{"compound": "(10-10)-oriented C14 Laves phase Mg2Eu surface", "system": "5.4 Å thick", "method": "DFT-HSE06", "calculated band-gap energy [eV]": 0.0}
{"compound": "Cs2TcBr4I2", "space_group": "I4/mmm", "system": "(100) surface, 15.5 Å film", "method": "HISS", "calculated band-gap energy [eV]": 0.0}
{"compound": "BaAuIn3", "space_group": "Fmm2, No. 42", "method": "DFT-r2SCAN", "calculated band-gap energy [eV]": 0.0}
{"compound": "(010)-oriented HfPdSb surface", "space_group": "Pnma, No. 62", "system": "6.5 Å thick", "method": "DFT-PBEsol", "calculated band-gap energy [eV]": 0.0}
{"compound": "(110)-oriented HfZr4Zn surface", "space_group": "P4/mmm, No. 123", "system": "8.9 Å thick", "method": "DFT-HSE06", "calculated band-gap energy [eV]": 0.0}
{"compound": "TiCrAlC", "space_group": "P-6m2, No. 187", "method": "DFT-HSE06", "calculated band-gap energy [eV]": 0.0}
{"compound": "CrIr2Pd", "space_group": "R-3m, No. 166", "method": "rMS-RPBEl", "calculated band-gap energy [eV]": 0.0}
{"compound": "TaRuAu", "space_group": "I4mm", "method": "WC", "calculated band-gap energy [eV]": 0.0}
{"compound": "(100)-oriented SrScSb surface", "space_group": "P4/nmm, No. 129", "system": "4.5 Å thick", "method": "DFT-PBEsol", "remark": "doubtful: the gap is so narrow that the bands may be crossed or inverted", "calculated band-gap energy [eV]": 0.0}
{"compound": "(110)-oriented Ta4Ru3Al surface", "space_group": "P4/mmm, No. 123", "system": "8.5 Å thick", "method": "HSEsol", "calculated band-gap energy [eV]": 0.0}
{"compound": "Ni3Al", "space_group": "Pmmn", "system": "(001) surface, 8.6 Å film", "observed": "bulk Ni3Al (phase not stated): band gap 0 eV (metallic, no gap)", "method": "DFT-HSE06", "calculated band-gap energy [eV]": 0.0}
{"compound": "(001)-oriented TlO4Br surface", "space_group": "Pnma, No. 62", "system": "11.4 Å thick", "method": "sX-LDA", "calculated band-gap energy [eV]": 4.7}
{"compound": "Ag2GeS2Se", "space_group": "Cmc21", "system": "(110) surface, 12.0 Å film", "method": "DFT-HSE06", "calculated band-gap energy [eV]": 2.1}
{"compound": "(101)-oriented Rh2PdZn3 surface", "space_group": "P4/mmm, No. 123", "system": "11.3 Å thick", "method": "SOGGA", "calculated band-gap energy [eV]": 0.0}
{"compound": "(101)-oriented HfTa4Nb5 surface", "space_group": "P4/mmm, No. 123", "system": "9.7 Å thick", "method": "DFT-r2SCAN", "calculated band-gap energy [eV]": 0.0}
{"compound": "HfTaGe", "space_group": "P4/nmm", "system": "(001) surface, 22.2 Å film", "method": "DFT-PBEsol", "calculated band-gap energy [eV]": 0.0}
{"compound": "(110)-oriented HfPd4Zn5 surface", "space_group": "P4/mmm, No. 123", "system": "8.7 Å thick", "method": "DFT-PBEsol", "calculated band-gap energy [eV]": 0.0}
{"compound": "Sr2AuP", "space_group": "R3m, No. 160", "method": "evGW0@r2SCAN", "calculated band-gap energy [eV]": 1.1}
{"compound": "(100)-oriented CuIn surface", "space_group": "I4/m, No. 87", "system": "14.1 Å thick", "method": "DFT-HSE06", "calculated band-gap energy [eV]": 0.0}
{"compound": "LiScPdGe", "space_group": "F-43m, No. 216", "method": "HSEsol", "calculated band-gap energy [eV]": 0.8}
{"compound": "(001)-oriented Zr2O surface", "space_group": "P4_2/mnm, No. 136", "system": "6.5 Å thick", "method": "DFT-r2SCAN", "calculated band-gap energy [eV]": 0.0}
{"compound": "MnReIr8", "space_group": "P4/m", "method": "DFT-HSE06", "calculated band-gap energy [eV]": 0.0}
{"compound": "(110)-oriented inverse Heusler Fe2CoSi surface", "system": "5.9 Å thick", "method": "DFT-r2SCAN", "calculated band-gap energy [eV]": 0.0}
{"compound": "BaMgF4", "space_group": "Cmc21", "observed": "optical gap 9.5 eV (absorption onset from transmission and excitation spectra)", "method": "HSE12", "calculated band-gap energy [eV]": 9.8}